First-principles data

With r2SCAN meta-GGA, we obtain for Ti3Mg2 (R-3m, #166) (-2.4% biaxial strain parallel to (0001), zero out-of-plane strain) a mean distance to the nearest neighbour of 2.838 Å, a shortest distance from Ti to its first shell of neighbours of 2.829 Å and a longest distance from Ti to its first shell of neighbours of 2.955 Å.
With r2SCAN meta-GGA, we obtain for Zr2AgAl (Cmmm, #65) a theoretical band gap of 0.00 eV.
With r²SCAN+SOC, we obtain for InAlTe3 (Cc) a volume of 35.1 Å³ per atom.
Calculations on Mg3BiClI2 (Pm, #6) with HSE06 hybrid DFT yield a formation energy of -0.98 eV per atom.
Calculations on Sr4SSe3 (R-3m, #166) with MS-B86bl (remark: doubtful: it includes the strain energy of another functional's geometry) yield a formation energy of -2.10 eV per atom.
Calculations on GeBi2Te4 (R-3m, #166) (-1.5% strain applied along the [1-100] axis) with r²SCAN+rVV10 yield a volume of 32.3 Å³ per atom. In the lab, unstrained GeBi2Te4 (R-3m) shows a volume of 29.61 Å³/atom (diffraction).
With DFT-LDA, we obtain for MgCdSn2As4 (I-4, #82) a volume of 27.0 Å³ per atom.
With r²SCAN+D3(BJ)-ATM, we obtain for K2Li2HfTe4 (C222, #21) a volume of 33.6 Å³ per atom.
With r2SCAN meta-GGA, we obtain for Mn2Fe2PdPt (P2/m, #10) (cell parameters taken from Mn2Fe2PdNi) a net magnetic moment of 2.30 μB per atom.
With r2SCAN meta-GGA, we obtain for In3Al2P2Bi3 (R3m, #160) (cell parameters taken from In3Al2P2Sb3) a mean distance to the nearest neighbour of 2.613 Å and a mean distance from the Bi site to its 4 nearest neighbours of 2.737 Å.
With r2SCAN meta-GGA, we obtain for CsNaMoCl6 (P312) (+1.2% biaxial strain in the (0001) plane) a lowest optical phonon at the zone centre (negative if imaginary) of 19.36 cm⁻¹.
Calculations on Cu2InGa (P4/mmm, #123) (cell parameters taken from Ir2InGa) with optPBE-vdW (remark: without LO-TO splitting) yield a highest zone-center phonon frequency of 156 cm⁻¹.
With HISS, we obtain for L10 titanium aluminide (-1% strain applied along the [001] axis) a volume of 15.9 Å³ per atom.
With DFT-LDA, we obtain for HfRuI6 (P-31m, #162) (biaxially strained by +1.5% in the (0001) plane) an energy relative to the unstrained cell of 1.305 meV/atom and a mean in-plane stress, positive in tension of 0.391 GPa.
Calculations on Sr3SSe2 (Immm, #71) with PET-OMat-S (machine-learned potential) yield a volume of 30.1 Å³ per atom.
Calculations on ilmenite-type magnesium metagermanate (R-3, #148) with r2SCAN meta-GGA yield a shear modulus (Hill average) of 110.3 GPa, a Young's modulus (Hill average) of 277.4 GPa, an elastic constant C11 of 386.9 GPa, an elastic constant C12 of 144.8 GPa, an elastic constant C13 of 89.02 GPa and an elastic constant C33 of 318.4 GPa.